Computed values

* HfO4Sn2 in P42/mbc, (110) surface: r2SCAN+rVV10 surface energy σ 0.5 J/m^2
* NaScSrZn6Zr in R3m: r2SCAN+rVV10 average volume per atom 22 Å³/atom
* Ru2TaZr in Fm-3m, (110) surface: DFT-r2SCAN electron work function 4.3 eV
* BeN4SiSnZn in Pc, Li_Be: r2SCAN, against HSE06's band edges EA − EV of the dopant 0.78 eV, energy separation between the deepest defect level and the nearest band edge 0.78 eV
* Co2Fe7 in P-3m1, (11-20) surface: DFT-r2SCAN electron work function 4.9 eV
* AgCl6Cs2Nd in Fm-3m: r2SCAN+rVV10 (on a learned potential's structures, which DFT didn't relax again where its forces were small, with any size correction from that potential's own relaxations) Cl vacancy migration barrier along the lowest-energy path 0.59 eV
* B3Cr5 in I4/mcm, (101) surface, spin-unpolarized: DFT-r2SCAN surface energy σ 3.8 J/m^2
* Ba2IrNbO6 in Fm-3m, K_Ba: the study of a defect (r2SCAN, against HSE06's band edges) defect formation energy at mid-gap under the most favorable growth conditions -0.75 eV
* Y3Au3Sb4 in I-43d: DFT-r2SCAN average volume per atom 24 Å³/atom; vs experiment: volume 23.66 Å³/atom (diffraction)
* Sb2Se2Te in R-3m: G0W0 with spin-orbit coupling theoretical bandgap energy 0.5 eV
* BaC2N2O2 in R-3c: GW (G0W0 from r2SCAN) theoretical bandgap energy 7.2 eV
* Ga2O12PbSr3Ta2 in R-3, (10-11) surface: DFT-r2SCAN surface energy σ 1.2 J/m^2
* Bi6Te2S in P-3m1: r2SCAN+rVV10 modulus of rigidity (G) 19 GPa, Young's modulus (Y) 47 GPa
* V6MoSe11S3 in R3: r2SCAN+rVV10 bulk modulus B 41 GPa
* Cu15BeB16PSe31 in P1: DFT-PBEsol modulus of rigidity (G) 55 GPa, Young's modulus (Y) 139 GPa
* S2Si in C2/c: DFT-r2SCAN bulk modulus B 13 GPa